Computed values

| crystal | symmetry | case | functional | remark | result | lab value |
|---|---|---|---|---|---|---|
| La2Zn17 | R-3m, #166 | - | DFT (r2SCAN) | - | average formation energy E_f for a vacancy set 1.03 eV | - |
| Ba8ZnSn7O16 | Cm | - | r2SCANh | - | theoretical electronic band gap Eg with SOC included 2.03 eV; mass density 5.86 g/cm^3; energy relative to competing phases 106 meV per atom | - |
| Co4B3 | C2/c, #15 | - | DFT (r2SCAN) | - | maximum local magnetic moment 1.26 Bohr magnetons; magnetic polarization J 0.00 T; absolute value of the spin polarization at EF 0.00 %; energy advantage of parallel spin alignment over the best alternative arrangement -13 meV per magnetic atom | - |
| La6UO12 | R-3, #148 | - | r2SCAN+rVV10 | - | shear modulus G 54 GPa; Young's modulus 142 GPa | - |
| tetragonal BaO2 | I4/mmm, #139 | - | r2SCAN+rVV10 | - | energy separation to the next conduction band at the CBM 2.30 eV; minimum splitting between the top two valence bands near the VBM 0.00 eV; minimum eigenvalue of the hole effective-mass tensor 1.44 m0; maximum eigenvalue of the hole effective-mass tensor 5.65 m0; absolute VBM offset between spin channels 0.00 eV; energy separation to the next band at the valence band maximum 0.00 eV | - |
| NdMnSi2 | Cmcm | - | r2SCAN+rVV10 | 4f moments left out | maximum local magnetic moment 3.17 Bohr magnetons; magnetic polarization J 0.00 T; absolute value of the spin polarization at EF 0.00 %; energy advantage of parallel spin alignment over the best alternative arrangement -55 meV per magnetic atom | ordered moment = 2.29 μB (for Mn, give or take 0.2, at 2 K, by neutron diffraction, on a powder), saturation moment per atom = 1.025 μB (powder, 4.2 K, magnetisation extrapolated to infinite field) |
| InAsTe3 | P2_1/c, #14 | - | DFT (r2SCAN) | - | formation energy per atom -0.10 eV atom⁻¹ | - |
| Ni3Si4 | R-3m | interstitial P | DFT (r2SCAN) | - | change in total cell magnetisation on addition of one phosphorus atom 0.00 Bohr magnetons | - |